We ran r²SCAN on tetragonal CsIn₂Te₄Tl (I422) and found that its cell volume per atom is 37.3 A^3/atom.

We ran r²SCAN+U on Sr2FeAlO5 (Ima2) and found that its cell volume per atom is 13.1 A^3/atom.

We ran HSE06+D3 on delta-GaSe (P63mc) and found that its cell volume per atom is 23.7 A^3/atom. As measured, GaSe (P63mc) has a volume of 24.41 Å³/atom (diffraction).

When Mg2SnSiP4 (I-42m) is calculated with r²SCANh, the cell volume per atom is 22.6 A^3/atom.

When Li2ReO3 (C2/m) is calculated with r²SCAN, the cell volume per atom is 8.6 A^3/atom. Experimentally, Li2ReO3 (R3c) has a volume of 8.79 Å³/atom (diffraction).

When Tl3Y2Br9 (P-3m1) is calculated with r²SCAN+rVV10, the cell volume per atom is 34.1 A^3/atom.

We ran GGA-PBE on Sc6GaAl (P-6m2) and found that its cell volume per atom is 21.5 A^3/atom.

When trigonal CoCrSi (P3m1) is calculated with GGA-PBEsol, the cell volume per atom is 10.8 A^3/atom.

We ran r²SCAN+rVV10 on triclinic HO₄PSr (P1) and found that its cell volume per atom is 12.0 A^3/atom.

We ran r²SCAN+U on monoclinic CoF₂ (C2/m) and found that its cell volume per atom is 11.8 A^3/atom. In the lab, CoF2 (P42/mnm) shows a volume of 11.68 Å³/atom (diffraction).

When rhombohedral AgLaMg₂ (R3̄m) is calculated with r²SCAN, the cell volume per atom is 24.8 A^3/atom.

We ran r²SCAN+rVV10 on cubic AlF₆K₃ and found that its cell volume per atom is 15.3 A^3/atom.

When CsAuI4 (P21/c) is calculated with r²SCAN+rVV10, the cell volume per atom is 42.7 A^3/atom.

We ran r²SCAN on hexagonal Al₄FeMo (P6₄22) and found that its cell volume per atom is 14.4 A^3/atom.

When trigonal Al₂MgSe₄ (P3m1) is calculated with HSEsol, the cell volume per atom is 22.6 A^3/atom.

We ran r²SCAN on CaFe2S4 (P4/nbm) and found that its cell volume per atom is 21.3 A^3/atom.

When C15 Ir₂Y (Fd3̄m) is calculated with GGA-PBE, the cell volume per atom is 18.1 A^3/atom. As measured, Ir2Y (Fd-3m) has a volume of 17.58 Å³/atom (diffraction).

When monoclinic CCl₂Eu₂N₂ (C2/m) is calculated with GGA-PBE, the cell volume per atom is 20.9 A^3/atom. Measurements on CCl2Eu2N2 (C2/m) find a volume of 20.79 Å³/atom (diffraction).

When rhombohedral BaHg₂O₄Sr (R3m) is calculated with HSEsol, the cell volume per atom is 20.9 A^3/atom.

When monoclinic AlI₇LiSb (P2₁) is calculated with r²SCAN+rVV10, the cell volume per atom is 39.0 A^3/atom.

We ran HSE06 on rhombohedral AcF₂LiTe (R3m) and found that its cell volume per atom is 20.2 A^3/atom.

We ran r²SCAN+rVV10 on Nd(OH)3·2H2O (Pnma) and found that its cell volume per atom is 8.2 A^3/atom.

When Mn5Fe2S8 (P-42m) is calculated with r²SCAN, the cell volume per atom is 21.2 A^3/atom.

We ran GGA-PBE on rhombohedral HfMgN₂ (R3̄m) and found that its cell volume per atom is 11.4 A^3/atom.